DFT results

- rhombohedral ZrNbN2 in R-3m: DFT (PBEsol) average volume per atom 11.1 Å³/atom
- rutile SnO2 in P42/mnm, at 8 GPa: PBEsol+D3(BJ) computed smallest valence-to-conduction band gap at the same k-point 1.149 eV; vs experiment: SnO2 (P42/mnm) at ambient pressure: band gap 3.6 eV (300 K, optical)
- CsCl-type TiRu: revTPSS average volume per atom 14.3 Å³/atom; vs experiment: volume 14.47 Å³/atom (diffraction)
- Na3As-type Li3P, +3% biaxial strain in (0001), no Poisson relaxation: CHGNet 0.3.0 (machine-learned potential) strain energy per atom 8.320 meV/atom, average in-plane stress (tensile positive) 3.000 GPa
- Ag5FBr4 in I4/mmm: GFN1-xTB (tight binding) average volume per atom 24.6 Å³/atom
- 6H-GeC, P63mc configuration 2 prior to optimization: SevenNet-0 (machine-learned potential) total-energy difference E − E_R-3m -164.1 meV/atom
- trigonal GaYN2 in P3m1: DFT (PBEsol) electron effective mass 0.14 m_0
- tetragonal Au2CdSiSe4 in I-4: PET-MAD-S 1.6 (machine-learned potential) (remark: without LO-TO splitting) highest phonon wavenumber at q = 0 (without LO–TO splitting) 365 cm⁻¹